Calculated properties

Within GW (G0W0 from PBE), cubic BaCl2 (space group Fm-3m) (+1% uniaxial strain along [001]) is found to have a calculated direct band gap of 7.938 eV.
InB2N3 (space group No. 8) was studied in PBE0@PBE, where its calculated direct band gap equals 4.388 eV.
Be2InN2Cl (space group No. 187) was studied in HSE06, where its calculated direct band gap equals 1.912 eV.
ordered AlP0.5As0.5 (space group No. 156) (+2.4% shear strain between [0001] and [1-100]) was studied in HSE06, where its calculated direct band gap equals 2.675 eV.
MgPb2TeO6 (space group No. 225) (-0.5% biaxial strain in the (001) plane) was studied in PBE, where its calculated direct band gap equals 2.294 eV.
MgSbF5 (space group P21/c) was studied in r2SCAN, where its calculated direct band gap equals 4.634 eV.
KScO2 (space group No. 166) (-1.6% biaxial strain in the (0001) plane) was studied in PW91, where its calculated direct band gap equals 4.211 eV.
Within PBE, fluorite cadmium fluoride (at 12 GPa) is found to have a calculated direct band gap of 3.759 eV. When CdF2 (Fm-3m) at ambient pressure is measured, the smallest direct gap is 8.4 eV.
WMoSeTe3 (space group No. 156) (+2.25% shear strain between [11-20] and [1-100]) was studied in HSE06@PBE, where its calculated direct band gap equals 1.541 eV.
Within optB86b-vdW, Ge2N2O (space group Cc) (+1% uniaxial strain along [010], other dimensions held) is found to have a calculated direct band gap of 2.600 eV.
zinc-blende AlAs (space group F-43m) was studied in HSE06, where its calculated direct band gap equals 2.602 eV. In experiments on it, the smallest direct gap is 3.13 eV (Gamma-Gamma).
Within HSE06@PBE, ordered Ga1.5In0.5O3 (space group No. 8) is found to have a calculated direct band gap of 2.870 eV. Experimentally, Ga1.5In0.5O3 (alloy, monoclinic beta-Ga2O3 type (dominant), C2/m) has a band gap of 4.55 eV (film).